Simulation summary

According to r²SCAN+rVV10, CuAcSb2 (I4/mmm, No. 139) has a compression modulus of 69 GPa.
According to r²SCAN+rVV10, Ba3Zr2S7 (C2/m) has a compression modulus of 51 GPa.
At the r²SCAN level, OsNiW2B2 (Pmn21, No. 31) shows a compression modulus of 348 GPa.
At the r²SCAN level, Al3RuO6 (C2) shows a compression modulus of 258 GPa.
According to r²SCAN, Mg7Cd5O12 (P-3m1) has a compression modulus of 156 GPa.
At the r²SCAN+rVV10 level, orthorhombic BiB3O6 shows a compression modulus of 155 GPa. Experiment gives BiB3O6 (C2) a bulk modulus of 38 GPa (high-pressure powder XRD).
According to r²SCAN, Zr6ZnN3 (P21/m, No. 11) has a compression modulus of 149 GPa.
According to r²SCAN+rVV10, Cd3AsI3 (Cmc21, No. 36) has a compression modulus of 20 GPa.
According to r²SCAN+rVV10, ordered HfTe0.5Se1.5 (P-3m1, No. 164) has a compression modulus of 32 GPa.
At the r²SCAN+D4 level, LaSiC6 (P6/mmm, No. 191) shows a compression modulus of 132 GPa.
At the PBEsol level, IrTc3Y2 (P63/mmc, No. 194) shows a compression modulus of 192 GPa.
According to LDA, Cu28Be3Ge5 (P31m) has a compression modulus of 172 GPa.